Calculated properties

HfZrS4 [Pmmn] | PBE | density 5.332 g cm⁻³ | average nearest-neighbour interatomic distance 2.544 Å | a-axis lattice constant 4.396 Å | lattice parameter b 4.399 Å | unit-cell edge length c 12.81 Å | avg. NN distance at the S site (2 neighbors) 2.545 Å
Na5NiSO2 [P4/mmm] | PBE | density 2.299 g cm⁻³ | average nearest-neighbour interatomic distance 2.213 Å | a-axis lattice constant 4.606 Å | unit-cell edge length c 8.091 Å | avg. NN distance at the Ni site (2 neighbors) 1.771 Å; vs observed: a = 4.582, c = 8.141 Å (diffraction)
cubic perovskite KBiO3 [Pm-3m] | PBE | density 6.274 g cm⁻³ | average nearest-neighbour interatomic distance 2.317 Å | a-axis lattice constant 4.279 Å | avg. NN distance at the Bi site (6 neighbors) 2.140 Å; vs observed: a = 4.229 Å (cubic perovskite, high-pressure synthesised)
AlIn2N3 [Cmcm] | rev-vdW-DF2 | density 6.158 g cm⁻³ | average nearest-neighbour interatomic distance 2.008 Å | a-axis lattice constant 3.563 Å | lattice parameter b 18.77 Å | unit-cell edge length c 4.816 Å | avg. NN distance at the In site (3 neighbors) 2.137 Å
CsCl-type CoHf | PBEsol (remark: not the ground state) | density 13.18 g cm⁻³ | average nearest-neighbour interatomic distance 2.688 Å | a-axis lattice constant 3.104 Å | avg. NN distance at the Hf site (8 neighbors) 2.688 Å; vs observed: a = 3.164 Å (diffraction)
AlBP2 [P3m1] | PBE+D3(BJ) | density 2.955 g cm⁻³ | average nearest-neighbour interatomic distance 2.116 Å | a-axis lattice constant 3.264 Å | unit-cell edge length c 18.22 Å | avg. NN distance at the P site (3 neighbors) 2.173 Å
Pd4GeSi3 [R3] | PBEsol | density 8.409 g cm⁻³ | average nearest-neighbour interatomic distance 2.546 Å | a-axis lattice constant 6.791 Å | unit-cell edge length c 8.641 Å | avg. NN distance at the Pd site (13 neighbors) 2.792 Å
SnSeTe [P3m1] | rev-vdW-DF2 | density 6.452 g cm⁻³ | average nearest-neighbour interatomic distance 2.926 Å | a-axis lattice constant 4.183 Å | unit-cell edge length c 5.526 Å | avg. NN distance at the Sn site (6 neighbors) 2.946 Å
Sr2ZrSnO6 [Pmm2] | PBEsol | density 5.795 g cm⁻³ | average nearest-neighbour interatomic distance 2.186 Å | a-axis lattice constant 4.107 Å | lattice parameter b 8.155 Å | unit-cell edge length c 4.117 Å | avg. NN distance at the Sn site (5 neighbors) 2.038 Å
AgBr [F-43m] | PBEsol | density 5.363 g cm⁻³ | average nearest-neighbour interatomic distance 2.663 Å | a-axis lattice constant 6.150 Å | avg. NN distance at the Ag site (4 neighbors) 2.663 Å; vs observed: AgBr (face centered cubic, Fm-3m): density 6.47 g/cm³
rock-salt TiC [Fm-3m] | PBEsol | density 5.009 g cm⁻³ | average nearest-neighbour interatomic distance 2.149 Å | a-axis lattice constant 4.298 Å | avg. NN distance at the C site (2 neighbors) 2.149 Å; vs observed: density 4.93 g/cm³ (fcc), a = 4.324 Å (powder, X-ray diffraction)
AgBi [P4/mmm] | PBEsol | density 11.27 g cm⁻³ | average nearest-neighbour interatomic distance 3.156 Å | a-axis lattice constant 3.339 Å | unit-cell edge length c 4.190 Å | avg. NN distance at the Ag site (12 neighbors) 3.217 Å
Pb2TiNbO6 [P4/mmm] | PBE | density 8.264 g cm⁻³ | average nearest-neighbour interatomic distance 2.157 Å | a-axis lattice constant 4.029 Å | unit-cell edge length c 8.060 Å | avg. NN distance at the Pb site (12 neighbors) 2.852 Å
ScAlN2 [R-3m] | LDA | density 4.348 g cm⁻³ | average nearest-neighbour interatomic distance 2.096 Å
Pb2HgS3 [P3m1] | PBEsol | density 6.408 g cm⁻³ | average nearest-neighbour interatomic distance 2.672 Å | a-axis lattice constant 4.172 Å | unit-cell edge length c 24.45 Å | avg. NN distance at the Pb site (4 neighbors) 2.837 Å
YScBN3 [I4mm] | PBEsol | density 4.423 g cm⁻³ | average nearest-neighbour interatomic distance 1.661 Å | a-axis lattice constant 3.435 Å | unit-cell edge length c 11.88 Å | avg. NN distance at the B site (6 neighbors) 2.113 Å
Li2SnTeO6 [R3] | r2SCAN | density 5.736 g cm⁻³ | average nearest-neighbour interatomic distance 1.942 Å | a-axis lattice constant 5.119 Å | unit-cell edge length c 13.63 Å | avg. NN distance at the Sn site (6 neighbors) 2.065 Å
body-centered cubic Au | PBEsol | density 19.25 g cm⁻³ | a-axis lattice constant 3.239 Å; vs observed: Au (ccp, Fm-3m): density 19.32 g/cm³ (293 K)
wurtzite ZnSe [P63mc] | PBE | density 5.066 g cm⁻³ | average nearest-neighbour interatomic distance 2.485 Å | a-axis lattice constant 4.052 Å | unit-cell edge length c 6.655 Å | avg. NN distance at the Se site (4 neighbors) 2.486 Å; vs observed: density 5.26 g/cm³ (wurtzite, 300 K), a = 4.003, c = 6.54 Å (single crystal)
PbSiCSn [P3m1] | PBE | density 7.143 g cm⁻³ | average nearest-neighbour interatomic distance 2.407 Å | a-axis lattice constant 3.329 Å | unit-cell edge length c 17.73 Å | average Pb-site bond length (first coordination sphere) 3.180 Å
Hf3Si3N8 [P-6] | PBEsol | density 6.490 g cm⁻³ | average nearest-neighbour interatomic distance 1.826 Å | a-axis lattice constant 8.297 Å | unit-cell edge length c 3.141 Å | avg. NN distance at the Hf site (4 neighbors) 2.013 Å
cubic BaTiO3, uniaxial strain ε = +1% along [110] | PBEsol | density 6.099 g cm⁻³ | average nearest-neighbour interatomic distance 2.156 Å | d_min(O–first shell) 1.985 Å | maximum distance from O to its first-shell neighbors 1.999 Å | average Poisson strain -0.222 %; vs observed: unstrained BaTiO3 (cubic, Pm-3m): density 6.017 g/cm³ (above 393 K)
Nb2MoN3 [P-6m2] | PBEsol | density 8.617 g cm⁻³ | average nearest-neighbour interatomic distance 2.192 Å | a-axis lattice constant 2.912 Å | unit-cell edge length c 8.497 Å | avg. NN distance at the Nb site (6 neighbors) 2.209 Å
Mg2SSe [P3m1] | PBEsol | density 2.731 g cm⁻³ | average nearest-neighbour interatomic distance 2.487 Å | a-axis lattice constant 4.121 Å | unit-cell edge length c 19.80 Å | avg. NN distance at the Mg site (4 neighbors) 2.509 Å
PbF2 [P212121] | PBEsol | density 7.663 g cm⁻³ | average nearest-neighbour interatomic distance 2.311 Å | a-axis lattice constant 5.116 Å | lattice parameter b 5.170 Å | unit-cell edge length c 8.036 Å | avg. NN distance at the Pb site (4 neighbors) 2.356 Å; vs observed: PbF2 (phase not stated): density 8.4 g/cm³
SnGeSe2 [R-3m] | PBEsol | density 6.105 g cm⁻³ | average nearest-neighbour interatomic distance 2.841 Å | a-axis lattice constant 4.058 Å | unit-cell edge length c 19.99 Å | avg. NN distance at the Se site (6 neighbors) 2.876 Å
CuAl2-type In2Cu [I4/mcm] | PBEsol | density 8.467 g cm⁻³ | average nearest-neighbour interatomic distance 2.751 Å | a-axis lattice constant 6.580 Å | unit-cell edge length c 5.312 Å | avg. NN distance at the In site (15 neighbors) 3.202 Å
InN [P-6m2] | PBE | density 7.876 g cm⁻³ | average nearest-neighbour interatomic distance 2.391 Å | a-axis lattice constant 3.262 Å | unit-cell edge length c 2.948 Å | min. NN distance for In 2.391 Å; vs observed: InN (wurtzite, P63mc): density 6.88 g/cm³ (300 K)
BaSrBi4O12 [P2/m] | PBEsol | density 6.928 g cm⁻³ | average nearest-neighbour interatomic distance 2.173 Å | a-axis lattice constant 5.551 Å | lattice parameter b 9.683 Å | unit-cell edge length c 5.586 Å | β (conventional cell) 90.04 degrees
Mg4ReGa [F-43m] | PBEsol | density 5.467 g cm⁻³ | average nearest-neighbour interatomic distance 2.806 Å | a-axis lattice constant 7.542 Å | avg. NN distance at the Mg site (6 neighbors) 2.667 Å
Pt4CuAl3 [P3m1] | PBEsol | density 13.28 g cm⁻³ | average nearest-neighbour interatomic distance 2.546 Å | a-axis lattice constant 2.874 Å | unit-cell edge length c 16.17 Å | avg. NN distance at the Cu site (12 neighbors) 2.736 Å
YAsSe2Te2 [P-6m2] | PBE+D3(BJ) | density 5.928 g cm⁻³ | average nearest-neighbour interatomic distance 2.870 Å | a-axis lattice constant 4.025 Å | unit-cell edge length c 11.52 Å | avg. NN distance at the Y site (6 neighbors) 2.841 Å